compound, symmetry, case, measured, functional, volume [Å³ per atom]
BaSrOs2Ir2B4, P-4m2, -, -, r²SCAN, 18
Ba3LaTi4O12, "R32, No. 155", -, -, r²SCAN, 13
Sr2InO(OH)3, "R3m, No. 160", -, -, r²SCAN, 15
Hg3SnF6, C2/m, -, -, B3LYP, 22
BaAgInTe2, "R3m, No. 160", -, -, r²SCAN, 37
Tm5As2S4, P2/m, -, -, r²SCAN, 23
Na3B4C4, "P-6m2, No. 187", -, -, r²SCAN, 10
Tl4Si2Te5Se, "P-1, No. 2", -, -, r2SCAN+rVV10, 32
K18Pr16Se3S32, "P2, No. 3", -, -, r2SCAN+rVV10, 28
LiNb3O8 (lithium triniobate), "P2_1/c, No. 14", -, volume = 11.40 Å³/atom (diffraction), HSE06, 11
LiMn4Ge3Te8, "P4mm, No. 99", -, -, r²SCAN, 29
YAuPb, "F-43m, No. 216", -, volume = 25.39 Å³/atom (diffraction), r2SCAN+rVV10, 26
Ca2Hf2TiSn3O14, Cc, -, -, r²SCAN, 12
Zr2SiS2, "P4/nmm, No. 129", -, -, r²SCAN, 18
RbRaYWO6, "F-43m, No. 216", -, -, r²SCAN, 15
Co2Ge3Te3, R-3, -, -, r2SCAN+rVV10, 21
LiPt4Te4, "R-3m, No. 166", -, -, r2SCAN+D4, 22
Ir2B, "P6_3/mmc, No. 194", -, -, r²SCAN, 12
SnRe2O6, "P4_2/mnm, No. 136", NM calculation, -, r²SCAN, 11
NbNi, "Fd-3m, No. 227", -, -, r²SCAN, 14
Na2Ba6Pd, "Fm-3m, No. 225", -, -, optB86b-vdW, 52
K6SrI8, Fm-3m, -, -, r²SCAN, 47
DyCu2Ga3, "P6/mmm, No. 191", -, -, r²SCAN, 16
YOF, C2/c, -, YOF (R-3m): volume = 13.10 Å³/atom (diffraction), r²SCAN, 13